| Crystal | Symmetry | Case | Theory | Remark | Result | measured |
|---|---|---|---|---|---|---|
| rock salt TaC | - | (001) in-plane biaxial strain of -1.6% | GGA-PBE | - | lowest q = 0 optical phonon frequency ν_opt (minus sign if imaginary) 508.4 cm⁻¹ | - |
| CuAuRb6O2 | P-6m2 | (0001) in-plane biaxial strain of +2.4% | PET-MAD-S 1.6 (machine-learned potential) | - | E(ε) − E(0) 2.481 meV per atom; average of the two in-plane principal stresses (tension taken as positive) 0.447 GPa | - |
| Ti3NbSi2Ge2 | Pmmm | - | AM05 | - | electronic density of states near the Fermi level (within about 0.2 eV) 0.627 states/eV per atom | - |
| Al3GaAs4 | Amm2 | (100) in-plane biaxial strain of +2.4% | PET-MAD-S 1.6 (machine-learned potential) | - | E(ε) − E(0) 11.47 meV per atom; average of the two in-plane principal stresses (tension taken as positive) 3.276 GPa | - |
| MgCu2O3 | Pmmn | - | CHGNet 0.3.0 (machine-learned potential) | - | V/N 10 A^3/atom | volume 9.94 Å³/atom (diffraction) |
| Al10MoW | P312 | applied [11-20]–[1-100] shear of +6.75% | GGA-PBE | - | electronic density of states near the Fermi level (within about 0.4 eV) 0.210 states/eV per atom; shear component of the stress tensor 5.767 GPa | - |
| PtP2 | C2/c | in the unit cell of NiP2 | GGA-PBE | doubtful: the gap is so narrow that the bands may be crossed or inverted | theoretical E_g (direct) 0.096 eV | - |
| Al2SnGeO6 | R3 | - | DFT-LDA | - | theoretical E_g (direct) 1.946 eV | - |
| Pt3Ti2S2Se8 | P-3m1 | in the unit cell of Zr2Pt3S2Se8 | PBE+D3(BJ) | - | nearest-neighbor distance averaged over all atoms 2.520 Å; ⟨d⟩ from the Ti site to its 6 NNs 2.552 Å | - |
| OsSbSe | P21/c | (001) in-plane biaxial strain of +0.8% | HSE | - | theoretical E_g (direct) 1.959 eV | - |
| Co15Al4 | P4/mmm | - | SevenNet-l3i5 (machine-learned potential) | - | lowest q = 0 optical phonon frequency ν_opt (minus sign if imaginary) 61.61 cm⁻¹ | - |
| TaGeSi | I4mm | - | PET-OMat-S (machine-learned potential) | - | formation energy from the elements -0.3 eV/atom | - |
| SbVSe4 | P-6m2 | - | PBE+D3(BJ) | - | V/N 22 A^3/atom | - |
| CoCd2MgO4 | Cm | under uniaxial strain of -1.5% in the [001] direction | GGA-PBEsol | - | magnetic moment per atom 0.0 μB per atom | - |
| YAlO3 | P3m1 | - | DFT-LDA | - | V/N 11 A^3/atom | YAlO3 (P63/mmc): volume 12.34 Å³/atom (diffraction) |
| In3BiO6 | R3 | (11-20) in-plane biaxial strain of +1% | GGA-PBEsol | - | E(ε) − E(0) 1.400 meV per atom; average of the two in-plane principal stresses (tension taken as positive) 1.849 GPa | - |